We ran hybrid DFT (HSE06) on Mg2ScAlSe5 in P3m1 and found that its calculated band gap is 2.6 eV. When monoclinic AgAl₃Te₅ in C2 is calculated with DFT (r2SCAN), the density is 4.82 g/cm³, the energy above competing phases is 8 meV/atom and the cohesive energy is 3.28 eV/atom. When Cr4Se4Cl3F in R3m is calculated with DFT (r2SCAN), the largest atomic moment is 2.96 μB, the magnetisation is 0.00 T and the lead of parallel spins over the best other order is -2 meV per magnetic atom. When monoclinic LiTlCl₄ in C2/m is calculated with hybrid DFT (HSE06), the calculated band gap is 3.2 eV. We ran DFT (r2SCAN) on Ca3WO6 in R-3 and found that its formation energy is -3.1 eV per atom. In the lab, Ca3WO6 (P21/c) shows a formation enthalpy of -2930.5 kJ/mol, or -3.0372 eV/atom (298 K). We ran hybrid DFT (HSE06) on trigonal AgSbP₂Se₆ in P3̄1c and found that its calculated least direct gap is 1.89 eV. We ran DFT (r2SCAN) on orthorhombic Ca₃Mn₂O₇ in Cmc2₁ and found that its formation energy is -2.7 eV per atom. When Li3Mg2ZnN3 in Imm2 (gap: HSE06, wavelength: 400, thickness: 500) is calculated with r²SCAN with independent particles and HSE06's gap, at long wavelengths, the long-wave refractive index by independent particles is 2.15 and the long-wave birefringence by independent particles is 0.006. We ran GW (G₀W₀@r²SCAN) on trigonal BaCd₂P₂ in P3̄m1 (start: r²SCAN) and found that its calculated band gap is 1.5 eV. Experimentally, it has a band gap of 1.51 eV (extrapolated with Varshni's formula, for 0 K, by photoluminescence). When tetragonal Li₂GeVO₅ in P4/nmm is calculated with r²SCAN+U, the density is 3.78 g/cm³ and the energy above competing phases is 0 meV/atom. We ran HSEsol on tetragonal KAgS₂ in P4/mbm and found that its calculated band gap is 1.7 eV. We ran r²SCANh on rhombohedral Li₂BaSi in R3̄m and found that its net magnetic moment is 0.0 μB per atom. We ran DFT (r2SCAN) on rhombohedral LiBi₂OsO₆ in R3 and found that its formation energy is -1.4 eV per atom. We ran DFT (r2SCAN) on tetragonal Y₂RuPd₃Si₄ in P4̄m2 and found that its volume is 17 Å³ per atom. When tetragonal PdCd in P4/mmm is calculated with the RPA on formation and cohesion (on PBEsol's orbitals), the formation energy by the RPA is -0.48 eV per atom and the cohesive energy by the RPA is 2.71 eV per atom. When As2S3 in Cm is calculated with hybrid DFT (HSE06), the calculated band gap is 1.3 eV. In experiments on As2S3 (amorphous, glass), the band gap is 2.4 eV (approximate value).